Calculated properties

Crystal	Space group	Case	Functional	Remark	Highest zone-center phonon [cm-1]	observed
rhombohedral Sc3Y2N5	R-3m, rhombohedral	-	PET-OMat-S (machine-learned potential)	without LO-TO splitting	600	-
elpasolite (dipotassium sodium aluminum hexafluoride)	-	+1% biaxial strain in the (111) plane	r2SCAN	without LO-TO splitting	585	unstrained K2NaAlF6 (Fm-3m): highest zone-centre phonon = 590 cm⁻¹ (infrared band)
cubic TaSrO3	Pm-3m, cubic	on the lattice of BaTaO3	PBEsol	without LO-TO splitting	576	-
orthorhombic NbScSi2	Pmn2_1, orthorhombic	-	PBEsol	without LO-TO splitting	431	-